polar o-Hf₀.₅Zr₀.₅O₂ with 18.8% of the cations replaced by Sn, fully relaxed, single Hf₁₃Zr₁₃Sn₆O₆₄ SQS
functional: r2SCAN+rVV10
remark: not checked against measurements
a-axis lattice parameter: 5.279 Å
b-axis lattice constant: 5.027 Å
c lattice parameter: 5.072 Å

coherent rutile TiO₂/SiO₂ multilayer with periodic (001) stacking, alternating blocks of 5 and 1 cation planes, no applied stress, C2/m, directions indexed on the ideal rutile cell, taking a ≤ b
functional: DFT-LDA
remark: not checked against measurements
cell length a: 4.487 Å
b-axis length: 4.487 Å
unit cell parameter c: 2.887 Å
volume per formula unit: 29.07 Å3
maximum absolute deviation of the lattice angles α, β, γ from 90°: 0.1 deg

rock-salt Zn₀.₆₇Mg₀.₃₃O with 2.08% Ti substitution and 2.08% compensating cation vacancies (both per cation site), fully relaxed, single Zn₃₀Mg₁₆TiO₄₈ SQS
functional: DFT (PBEsol)
remark: not checked against measurements
a-axis lattice parameter: 4.247 Å

B27-titanium monoboride
functional: r2SCAN meta-GGA
a-axis length: 6.1024 Å
cell length b: 3.0475 Å
unit-cell parameter c: 4.557 Å
lab value: a = 6.12, b = 3.06, c = 4.56 Å (diffraction, on the paper's own axes)

Sb-substituted wurtzite GaN (8.33% cation-site substitution), fully relaxed, single Ga₄₄Sb₄N₄₈ SQS
functional: DFT (PBEsol)
remark: not checked against measurements
a-axis lattice parameter: 3.221 Å
c lattice parameter: 5.251 Å

zinc blende AlN with Yb on 33.3% of the cation sites, stress-free, one quasi-random Al32Yb16N48 cell
functional: r2SCAN+rVV10
remark: not checked against measurements
a-axis lattice parameter: 4.618 Å

polar orthorhombic (Pca21) HfO₂ with Y on 6.25% of the cation sites and compensating vacancies on 1.56% of the O sites, (001) film, in-plane biaxial strain -2%, a single quasi-random Hf₃₀Y₂O₆₃ configuration
functional: DFT-LDA
remark: not checked against measurements
a-axis lattice parameter: 5.090 Å
b-axis lattice constant: 4.893 Å
c lattice parameter: 5.100 Å

zinc blende GaN with B on 4.17% of the cation sites, stress-free, one quasi-random Ga46B2N48 cell
functional: DFT (PBEsol)
remark: not checked against measurements
a-axis lattice parameter: 4.461 Å

Sc-substituted wurtzite GaN (33.3% cation-site substitution), fully relaxed, single Ga₃₂Sc₁₆N₄₈ SQS
functional: DFT-LDA
a-axis lattice parameter: 3.270 Å
c lattice parameter: 5.142 Å

RP Ca₂TiO₄, stress-free, space group Pbca, the ideal Ruddlesden-Popper cell's axes a ≤ b
functional: r2SCAN+rVV10
cell length a: 3.802 Å
b-axis length: 3.802 Å
unit cell parameter c: 11.886 Å
volume per formula unit: 85.90 Å3

wurtzite AlN with In on 16.7% of the cation sites, (0001) film at +3% biaxial strain, one quasi-random Al40In8N48 cell
functional: DFT (PBEsol)
remark: not checked against measurements
a-axis lattice parameter: 3.274 Å
c lattice parameter: 5.012 Å

layered hexagonal (held flat) GaN with Ca on 4.17% of the cation sites and Nb on 2.08% of the cation sites, stress-free, one quasi-random Ga45Ca2NbN48 cell
functional: r2SCAN+rVV10
remark: not checked against measurements
a-axis lattice parameter: 3.338 Å
c lattice parameter: 4.686 Å

niobium monosulfide (P6̄m2)
functional: RPBE
a-axis length: 3.323 Å
unit-cell parameter c: 3.336 Å
lab value: a = 3.32, c = 3.23 Å (WC type, S-poor, in equilibrium with Nb, X-ray powder diffraction)

Y-doped rutile TiO₂ with 1 Y replacing Ti and 1 interstitial H per 16 formula units, most stable ordering identified (P1), optimized at zero stress, undistorted rutile axes labeled so that a ≤ b
functional: DFT-LDA
remark: not checked against measurements; the rutile cell can't hold a distortion that may lower it
cell length a: 4.534 Å
b-axis length: 4.632 Å
unit cell parameter c: 2.959 Å
volume per formula unit: 31.07 Å3
maximum absolute deviation of the lattice angles α, β, γ from 90°: 0.8 deg

B-substituted wurtzite GaN (16.7% cation-site substitution), (0001) film, in-plane biaxial strain -2%, a single quasi-random Ga₄₀B₈N₄₈ configuration
functional: r2SCAN+rVV10
remark: not checked against measurements
a-axis lattice parameter: 3.009 Å
c lattice parameter: 5.091 Å

polar o-Hf₀.₅Zr₀.₅O₂ co-doped on the cation sublattice with Lu (3.12%) and Ta (3.12%), fully relaxed, single Hf₁₅Zr₁₅LuTaO₆₄ SQS
functional: HSE06 hybrid DFT
remark: not checked against measurements
a-axis lattice parameter: 5.259 Å
b-axis lattice constant: 5.047 Å
c lattice parameter: 5.075 Å

Mg-substituted wurtzite ZnO (16.7% cation-site substitution), (0001) film, in-plane biaxial strain -1%, a single quasi-random Zn₄₀Mg₈O₄₈ configuration
functional: r2SCAN meta-GGA
remark: not checked against measurements
a-axis lattice parameter: 3.208 Å
c lattice parameter: 5.247 Å

YCo₂Si₂ (I4/mmm)
functional: DFT (PBEsol)
a-axis length: 3.8328 Å
unit-cell parameter c: 9.6722 Å
lab value: a = 3.888, c = 9.734 Å (powder, X-ray diffraction)

copper disulfide (Pnnm), cell edges c, a, b in order of increasing length
functional: r2SCAN meta-GGA
a-axis length: 4.705 Å
cell length b: 5.812 Å
unit-cell parameter c: 3.590 Å

MgZn2-type Na₂Ba
functional: r2SCAN meta-GGA
remark: a lower, magnetic state may exist
a-axis length: 7.393 Å
unit-cell parameter c: 11.936 Å
lab value: a = 7.393, c = 11.999 Å (diffraction)

polar o-ZrO₂ co-doped on the cation sublattice with Sr (3.12%) and W (3.12%), fully relaxed, single Zr₃₀SrWO₆₄ SQS
functional: r2SCAN meta-GGA
remark: not checked against measurements
a-axis lattice parameter: 5.303 Å
b-axis lattice constant: 5.086 Å
c lattice parameter: 5.114 Å

rs-AlN with 8.33 cation% Ca and 8.33 cation% Ge, fully relaxed, single Al₄₀Ca₄Ge₄N₄₈ SQS
functional: DFT-LDA
remark: not checked against measurements
a-axis lattice parameter: 4.098 Å

Ca and Zr co-doped wurtzite AlN (8.33% and 8.33% of cation sites, respectively), (0001) film, in-plane biaxial strain -2%, a single quasi-random Al₄₀Ca₄Zr₄N₄₈ configuration
functional: DFT (PBEsol)
remark: not checked against measurements
a-axis lattice parameter: 3.149 Å
c lattice parameter: 5.131 Å

B-substituted wurtzite AlN (25% cation-site substitution), fully relaxed, single Al₃₆B₁₂N₄₈ SQS
functional: HSE06 hybrid DFT
remark: not checked against measurements
a-axis lattice parameter: 2.971 Å
c lattice parameter: 4.792 Å

polar orthorhombic (Pca21) Hf0.5Zr0.5O2 with Y on 6.25% of the cation sites, compensating vacancies on 1.56% of the O sites and uncompensated vacancies on 1.56% of the O sites, stress-free, one quasi-random Hf15Zr15Y2O62 cell
functional: r2SCAN+rVV10
remark: not checked against measurements
a-axis lattice parameter: 5.264 Å
b-axis lattice constant: 5.056 Å
c lattice parameter: 5.083 Å

wurtzite AlN with Ca on 8.33% of the cation sites and Si on 8.33% of the cation sites, (0001) film at -3% biaxial strain, one quasi-random Al40Ca4Si4N48 cell
functional: DFT-LDA
remark: not checked against measurements
a-axis lattice parameter: 3.030 Å
c lattice parameter: 5.101 Å

rs-AlN with 4.17 cation% Ca and 4.17 cation% Hf, fully relaxed, single Al₄₄Ca₂Hf₂N₄₈ SQS
functional: r2SCAN+rVV10
remark: not checked against measurements
a-axis lattice parameter: 4.105 Å

Hf-site co-substituted SrHfO₃ perovskite (1 Y + 1 Nb, 8-f.u. cell), most stable configuration found, fully relaxed, P1̄ symmetry, pseudocubic a ≤ b ≤ c
functional: DFT-LDA
remark: not checked against measurements
cell length a: 4.038 Å
b-axis length: 4.050 Å
unit cell parameter c: 4.051 Å
volume per formula unit: 66.24 Å3
average cation–anion–cation bond angle between linked octahedra: 154.7 deg
maximum absolute deviation of the lattice angles α, β, γ from 90°: 0.5 deg

oxygen-deficient Gd-doped rutile TiO₂ (2 Ti-site Gd and 1 O vacancy in 16 f.u.), most stable ordering identified (P1), optimized at zero stress, undistorted rutile axes labeled so that a ≤ b
functional: r2SCAN+rVV10
remark: not checked against measurements; the rutile cell is partly reconstructed; the rutile cell can't hold a distortion that may lower it
cell length a: 4.636 Å
b-axis length: 4.663 Å
unit cell parameter c: 3.057 Å
volume per formula unit: 32.99 Å3
maximum absolute deviation of the lattice angles α, β, γ from 90°: 3.2 deg

Ca and Si co-doped wurtzite GaN (8.33% and 8.33% of cation sites, respectively), fully relaxed, single Ga₄₀Ca₄Si₄N₄₈ SQS
functional: r2SCAN meta-GGA
remark: not checked against measurements
a-axis lattice parameter: 3.208 Å
c lattice parameter: 5.222 Å

Al₀.₇₅Sc₀.₂₅N in the zinc blende structure with magnesium occupying 2.08% of the cation sites and oxygen 2.08% of the anion sites, fully relaxed, single Al₃₅Sc₁₂MgN₄₇O SQS
functional: r2SCAN meta-GGA
remark: not checked against measurements
a-axis lattice parameter: 4.500 Å

rs-GaN with 25 cation% Zn and 25 cation% Zr, fully relaxed, single Ga₂₄Zn₁₂Zr₁₂N₄₈ SQS
functional: r2SCAN meta-GGA
remark: not checked against measurements
a-axis lattice parameter: 4.385 Å